Computed values

GeBiGaSe4, sheet | HSE06 | theoretical E_gap: 1.06 eV
Ti2GeSi3 (space group C2), (100) face, film thickness 8.4 Å | PBEsol | theoretical E_gap: 0.00 eV
Si2GeSn (space group P3m1), (11-20) face, H-passivated thin film, t = 4.1 Å | HSEsol | theoretical E_gap: 3.49 eV
Ag, (0001) film, about 7 Å thick, with Au for the outermost Ag | r²SCAN+rVV10 | theoretical E_gap: 0.00 eV
OsSb2 (space group Pnnm), (100) surface, 11.9 Å film | HSE06 | theoretical E_gap: 0.00 eV [lab value: bulk OsSb2 (Pnnm): band gap 0.2 eV]
GaAl2P3 (space group Imm2), (010) face, film thickness 17.5 Å | LDA | theoretical E_gap: 1.04 eV
Mo2SeS3 (space group Cm), free-standing 2D crystal, 1L nanosheet | PBE+D3(BJ) | theoretical E_gap: 1.69 eV [lab value: Mo2SeS3 (alloy, P63/mmc): optical gap 1.79 eV (1 layer, photoluminescence)]
SnSi3Ge4 (space group P-43m) | HSE06 | theoretical E_gap: 0.80 eV